{"compound": "monoclinic ordered Mg2Cd0.5Zn0.5As2", "space_group": "Pm", "system": "(100) in-plane biaxial strain of -1.5%", "method": "DFT-PBEsol", "volume per atom [Å^3/atom]": 20.2}
{"compound": "ZrTiS4", "space_group": "P-3m1", "system": "-1.2% biaxial strain in the (0001) plane", "method": "PBE+D3(BJ)", "volume per atom [Å^3/atom]": 19.6}
{"compound": "rhombohedral CdCoSe2", "space_group": "R3m", "method": "DFT-PBEsol", "volume per atom [Å^3/atom]": 22.8}
{"compound": "trigonal ordered Ga0.5Al0.5As0.5Sb0.5", "space_group": "P3m1", "method": "DFT (LDA)", "volume per atom [Å^3/atom]": 25.0}
{"compound": "orthorhombic ordered Ba0.5Sr0.5ZrO3", "space_group": "Cmmm", "method": "DFT-PBE", "volume per atom [Å^3/atom]": 14.8}
{"compound": "trigonal C4Ge2Pb3Sn3", "space_group": "P3m1", "method": "rev-vdW-DF2", "volume per atom [Å^3/atom]": 21.8}
{"compound": "orthorhombic ordered Zr0.5Ti0.5O2", "space_group": "Cmmm", "system": "(100) in-plane biaxial strain of -2.4%", "method": "DFT-PBEsol", "volume per atom [Å^3/atom]": 11.1}
{"compound": "La2O3", "space_group": "P6/mmm", "method": "PET-OMat-S+D3(BJ) (machine-learned potential)", "volume per atom [Å^3/atom]": 22.7, "observed": "La2O3 (Ia-3): volume 18.62 Å³/atom (diffraction)"}
{"compound": "cubic AlMnPtTa", "space_group": "F-43m", "method": "SevenNet-0 (machine-learned potential)", "volume per atom [Å^3/atom]": 14.7}
{"compound": "CdO", "space_group": "F-43m", "system": "+1.5% biaxial strain in the (001) plane", "method": "DFT-PBEsol", "volume per atom [Å^3/atom]": 16.4, "observed": "unstrained CdO (Fm-3m): volume 12.94 Å³/atom (diffraction)"}
{"compound": "trigonal ordered GaTe0.25Se0.25S0.5", "space_group": "P3m1", "method": "DFT (LDA)", "volume per atom [Å^3/atom]": 23.1}
{"compound": "rhombohedral ordered AgCl0.5Br0.5", "space_group": "R-3m", "method": "PET-OMat-S (machine-learned potential)", "volume per atom [Å^3/atom]": 23.4}
{"compound": "tetragonal ordered InSb0.5As0.5", "space_group": "I-42m", "method": "DFT-r2SCAN", "volume per atom [Å^3/atom]": 31.7}
{"compound": "rhombohedral BiLi2NbO6", "space_group": "R3", "system": "46% unlike-species pairs, R3 ordering", "method": "MACE-MPA-0+D3(BJ) (machine-learned potential)", "volume per atom [Å^3/atom]": 12.0}
{"compound": "MoSSe", "space_group": "P3m1", "system": "+1.5% biaxial strain in the (0001) plane", "method": "GFN1-xTB (tight binding)", "remark": "doubtful: it relaxed to a cell whose proportions differ from the given one's by over 8%", "volume per atom [Å^3/atom]": 19.5}
{"compound": "hexagonal Li2MgPb", "space_group": "P63/mmc", "system": "(10-10) in-plane biaxial strain of +2.4%", "method": "DFT-r2SCAN", "volume per atom [Å^3/atom]": 23.6, "observed": "unstrained Li2MgPb (Fm-3m): volume 19.49 Å³/atom (diffraction)"}